First-principles data

Calculations on Sn4HfS8Se2 in C2/m with SevenNet-l3i5+D3(BJ) (machine-learned potential) yield a V/N of 23.0 Å3/atom.
Calculations on MgDy2S3 in P-3m1 with r2SCAN yield a V/N of 20.8 Å3/atom.
With r2SCAN+rVV10, we obtain for Hf2TiS2Se4 in P3m1 (pressure: 0.5 GPa) a V/N of 22.9 Å3/atom.
With BLYP, we obtain for B19 IrW in Pmma a V/N of 15.8 Å3/atom. In experiments on it, the volume is 14.78 Å³/atom (diffraction).